{"formula": "Ga2AlN2As", "sg": "P3m1", "case": "same cell size and shape as Ga2AlN2P", "xc": "GGA-PBEsol", "remark": "without LO-TO splitting", "highest Γ-point phonon frequency [1/cm]": 715}
{"formula": "CrB-type YGe", "case": "ε_[100] = -2.4%, uniaxial", "xc": "optB88-vdW", "mean atomic volume [Å³ per atom]": 23.1}
{"formula": "Sc2PbHfO6", "sg": "R3", "xc": "HSE06 hybrid DFT", "elastic stiffness coefficient c33 [GPa]": 210.8, "elastic stiffness coefficient c44 [GPa]": 60.69, "Hill-averaged Poisson ratio": 0.309, "longitudinal sound velocity v_l (polycrystalline) [km/s]": 5.782, "transverse wave speed c_T in a polycrystalline solid [km/s]": 3.040, "Debye temperature (elastic) [K]": 430.4}
{"formula": "SO2", "sg": "P212121", "case": "strained +4.5% in shear between [001] and [010]", "xc": "TPSSh", "calculated band gap [eV]": 3.97}
{"formula": "TiIrRhPt", "sg": "Pmmm", "case": "-3% uniaxial strain along [100]", "xc": "PET-OMAD-S (machine-learned potential)", "remark": "without LO-TO splitting", "highest Γ-point phonon frequency [1/cm]": 223}
{"formula": "SrAg5Ga", "sg": "I-4m2", "xc": "SevenNet-l3i5 (machine-learned potential)", "Hill-averaged shear modulus G_H [GPa]": 12.77, "VRH Young's modulus [GPa]": 35.92, "elastic stiffness coefficient c11 [GPa]": 70.62, "elastic stiffness coefficient c12 [GPa]": 63.85, "elastic stiffness coefficient c13 [GPa]": 48.49, "elastic stiffness coefficient c33 [GPa]": 117.0}
{"formula": "Pd3CuZn2", "sg": "P4/mmm", "xc": "HSE12s", "calculated band gap [eV]": 0.00}
{"formula": "MgZn2O3", "sg": "P3m1", "case": "under biaxial strain of +4.5% in the (0001) plane", "measured": "MgZn2O3 (alloy, P63mc): band gap 3.99 eV (film, optical transmission)", "xc": "mBJ", "calculated band gap [eV]": 2.97}
{"formula": "Sc4NbTe4", "sg": "C2/m", "xc": "r2SCAN meta-GGA", "DOS near E_F (about ±0.2 eV) [states/eV per atom]": 0.647}
{"formula": "ScAgCuSi", "sg": "F-43m", "xc": "rMS-RPBEl", "formation energy from the elements [eV/atom]": -0.19}
{"formula": "AlBN2", "sg": "Cm", "case": "under biaxial strain of +1% in the (100) plane", "xc": "rev-vdW-DF2", "mean atomic volume [Å³ per atom]": 9.2}
{"formula": "ScNbAl4", "sg": "F-43m", "xc": "r2SCAN meta-GGA", "calculated band gap [eV]": 0.00}
{"formula": "CuAu-ordered InCuS2", "measured": "InCuS2 (chalcopyrite, I-42d): bulk modulus 71.1 GPa", "xc": "GGA-PBEsol", "bulk modulus B [GPa]": 77}
{"formula": "Al2NP", "sg": "Pmn21", "xc": "r2SCAN meta-GGA", "mean atomic volume [Å³ per atom]": 14.6}
{"formula": "RbCdSbBr3Cl3", "sg": "P1", "xc": "PET-OMAD-S (machine-learned potential)", "formation energy from the elements [eV/atom]": -1.16}
{"formula": "PbCl2", "sg": "P21/m", "case": "+1.5% biaxial strain in the (100) plane, other dimensions held", "xc": "LAK", "E(ε) − E(0) [meV atom⁻¹]": 2.252, "⟨σ_∥⟩ (tension positive) [GPa]": 0.861}
{"formula": "TlMgYCl6", "sg": "P312", "xc": "B3PW91", "calculated minimum direct energy gap [eV]": 6.272}
{"formula": "TiNbWAl", "sg": "P4mm", "xc": "GGA-PBEsol", "mean atomic volume [Å³ per atom]": 16.1}
{"formula": "AgScTe2", "sg": "P-4m2", "xc": "mBEEF", "mean atomic volume [Å³ per atom]": 34.3}
{"formula": "MgAs2", "sg": "I4122", "xc": "DFT-LDA", "formation energy from the elements [eV/atom]": -0.31}
{"formula": "CoNi3Pd2", "sg": "P2/m", "xc": "HISS", "remark": "doubtful: the cell isn't fully relaxed", "calculated band gap [eV]": 0.00}
{"formula": "CaZrCl6", "sg": "Fm-3m", "xc": "PET-MAD-S 1.6 (machine-learned potential)", "Hill-averaged shear modulus G_H [GPa]": 7.75, "VRH Young's modulus [GPa]": 21.33, "elastic stiffness coefficient c11 [GPa]": 72.63, "elastic stiffness coefficient c12 [GPa]": 6.89, "elastic stiffness coefficient c44 [GPa]": 1.05, "Hill-averaged Poisson ratio": 0.377}
{"formula": "SrPb2SnTe4", "sg": "P2/m", "xc": "r²SCAN+SOC", "remark": "doubtful: it includes the strain energy of another functional's geometry", "formation energy from the elements [eV/atom]": -0.75}
{"formula": "Ca8N2Sb2TeSe", "sg": "Amm2", "xc": "HSE06 hybrid DFT", "calculated band gap [eV]": 1.50}